DFT results

r2SCAN gives double perovskite Ca₂ScSbO₆ a volume per atom of 12 Å3/atom. r2SCAN predicts that Sr16Al24O49Se3 (F-43m) has a volume per atom of 17 Å3/atom. HSE06 predicts that Na₂Sm₂Ti₃O₁₀ (I4/mmm) has a volume per atom of 12 Å3/atom. r2SCAN gives Rb₂MgZnF₆ (Fm3̄m) a volume per atom of 14 Å3/atom. r²SCAN+rVV10 gives CsNa₅As₂ (Immm) a volume per atom of 33 Å3/atom. r2SCAN gives Hf₂Ni (I4/mcm) a volume per atom of 18 Å3/atom. In experiments on Hf2Ni (I4/mcm), the volume is 17.95 Å³/atom (diffraction). r2SCAN predicts that HfTaAl₆ (P4/mmm) has a volume per atom of 16 Å3/atom. r2SCAN gives ThPd5Au2 (I4/mmm) a volume per atom of 17 Å3/atom. r²SCAN+rVV10 gives Ac₃InSe₆ (Cmc2₁) a volume per atom of 33 Å3/atom. r²SCAN+rVV10 predicts that SrMg₂N₂ (P3̄m1) has a volume per atom of 14 Å3/atom. r2SCAN predicts that LaRhSn (P6̄2m) has a volume per atom of 23 Å3/atom. r²SCAN+rVV10 gives Rb2PtC2 (P-3m1) a volume per atom of 26 Å3/atom. As measured, it has a volume of 26.08 Å³/atom (diffraction). r²SCAN+rVV10 predicts that Ca3Al2P4 (C2/c) has a volume per atom of 22 Å3/atom. r2SCAN predicts that CaZrNi2As2 (P63/mmc) has a volume per atom of 18 Å3/atom. r²SCAN+rVV10 predicts that AlSiSe3 (P-31m) has a volume per atom of 23 Å3/atom. r²SCAN+D4 predicts that PrUTe₆ (Amm2) has a volume per atom of 32 Å3/atom.